Computed values

Hf₂ZrGeO₈ (space group Pmm2) by GW (G0W0@PBE) → calculated lowest direct bandgap 2.358 eV
ordered Ga₀.₇₅In₀.₂₅N (space group P3m1) by DFT (PBEsol) → calculated lowest direct bandgap 0.683 eV; vs observed: Ga0.75In0.25N (alloy, wurtzite, P63mc): band gap 2.71 eV (film, spectroscopic ellipsometry)
Sn4SSe3 (space group Pm) by PBE0 → calculated lowest direct bandgap 1.903 eV; vs observed: Sn4SSe3 (alloy, Pnma): band gap 0.99 eV (77 K)
ordered Mg₀.₅Zn₀.₅Se (space group R3m), +3% strain applied along the [0001] axis by GLLB-SC → calculated lowest direct bandgap 2.875 eV
ordered AlP₀.₅As₀.₅ (space group P3m1), (0001)-plane biaxial strain: -0.75% by HSE06@PBE → calculated lowest direct bandgap 2.966 eV
Ga₄Al₂P₅As (space group Cm), (001)-plane biaxial strain: -2% by HSE06@PBE → calculated lowest direct bandgap 2.162 eV
CdPb₅O₆, two-dimensional (2D) nanosheet by DFT (PBE) → calculated lowest direct bandgap 2.316 eV
cubic gallium(III) arsenide, +1.6% strain applied along the [110] axis by DFT (PBE) (remark: doubtful: the gap is so narrow that the bands may be crossed or inverted) → calculated lowest direct bandgap 0.075 eV; vs observed: unstrained GaAs (zincblende, F-43m): band gap 1.43 eV
ordered GeS₀.₂₅Se₀.₇₅ (space group Pm), under uniaxial strain of +2% in the [100] direction, other dimensions fixed by DFT (PBEsol) → calculated lowest direct bandgap 0.971 eV
ilmenite magnesium metatitanate by WC → calculated lowest direct bandgap 3.622 eV; vs observed: band gap 3.7 eV (geikielite)
Ca2TiSnO6 (space group Pmm2) by DFT (PBEsol) → calculated lowest direct bandgap 3.186 eV
ordered Sc₀.₅Al₀.₅N (space group C2/m) by DFT (PBE) → calculated lowest direct bandgap 1.406 eV
In2GaAlO6 (space group Cm), +3.38% shear strain between [100] and [010] by DFT (PBEsol) → calculated lowest direct bandgap 2.076 eV
CeOS (space group F4̄3m) by B3LYP → calculated lowest direct bandgap 2.762 eV
ordered Ge₁.₅Si₁.₅N₄ (space group Cc), +2% (100) biaxial strain, out-of-plane dimension fixed by HSE06@PBE → calculated lowest direct bandgap 4.276 eV
SiS2-type beryllium bromide, +3% strain applied along the [001] axis by revPBE+D3(BJ) → calculated lowest direct bandgap 5.668 eV
ZrSi₅N₈ (space group Pm), same cell size and shape as GeSi₅N₈ by HSE06@PBE → calculated lowest direct bandgap 4.526 eV
WMoSeTe₂S (space group P3m1), (0001)-plane biaxial strain: +1% by DFT (r2SCAN) → calculated lowest direct bandgap 0.805 eV
wurtzite aluminum nitride by GW (G0W0@PBE) → calculated lowest direct bandgap 5.784 eV; vs observed: band gap 6.2 eV (2H, direct)
zinc blende gallium(III) phosphide by GW (G0W0@PBE) → calculated lowest direct bandgap 2.333 eV; vs observed: smallest direct gap 2.78 eV (zincblende, 300 K, at zone centre)
ordered CdSe₀.₅Te₀.₅ (space group R3m), +3% (0001) biaxial strain, out-of-plane dimension fixed by PBE0@PBE → calculated lowest direct bandgap 1.500 eV
cuprous bromide (CuBr), two-dimensional (2D) nanosheet by DFT (PBEsol) → calculated lowest direct bandgap 1.506 eV
ordered Ga₀.₆₂₅Al₀.₃₇₅N (space group Cm) by r2SCAN+D3(BJ) → calculated lowest direct bandgap 3.026 eV
In₂AlPAs₂ (space group I4̄m2) by DFT-LDA → calculated lowest direct bandgap 0.608 eV
LaLuF₆ (space group P2/m) by PBE0 → calculated lowest direct bandgap 9.813 eV
Pb₂HfTiO₆ (space group P2₁/c) by hybrid DFT (HSE06) → calculated lowest direct bandgap 2.500 eV
ordered Cd₀.₇₅Hg₀.₂₅Te (space group P4̄3m), (001)-plane biaxial strain: +2% by revTPSS → calculated lowest direct bandgap 0.483 eV; vs observed: Cd0.75Hg0.25Te (alloy, F-43m): optical gap 1.03 eV (film, electrodeposited, annealed at 300 C, optical absorption)
YBiGaN₃ (space group P3m1) by DFT-LDA → calculated lowest direct bandgap 0.486 eV
BiCuSeO (space group P4/nmm) by BLYP → calculated lowest direct bandgap 0.362 eV
demicheleite-(I) (BiSI) (space group Pnma), -4.5% uniaxial strain along [100], other dimensions held by HSE06@PBE → calculated lowest direct bandgap 2.453 eV; vs observed: unstrained BiSI (Pnma): smallest direct gap 1.63 eV (room-temperature photoluminescence peak)
BaCaTi₂O₆ (space group Cm), same cell size and shape as BaSrTi₂O₆ by hybrid DFT (HSE06) → calculated lowest direct bandgap 3.918 eV
ordered In₀.₅Ga₁.₅O₃ (space group Cm), +2.4% strain applied along the [001] axis by DFT (PBEsol) → calculated lowest direct bandgap 1.580 eV; vs observed: In0.5Ga1.5O3 (alloy, monoclinic beta-Ga2O3 type (dominant), C2/m): band gap 4.55 eV (film)